Simulation summary

We ran PBE on 4H-SiC (space group P63mc) (remark: without LO-TO splitting) and found that its highest phonon wavenumber at q = 0 (without LO–TO splitting) is 896 cm⁻¹. In experiments on SiC (3C (zinc blende), F-43m), the highest zone-centre phonon is 797.5 cm⁻¹ (292 K, FTIR reflectance).
When SrMgI4 (space group R-3m, rhombohedral) is calculated with PBE (remark: without LO-TO splitting), the highest phonon wavenumber at q = 0 (without LO–TO splitting) is 258 cm⁻¹.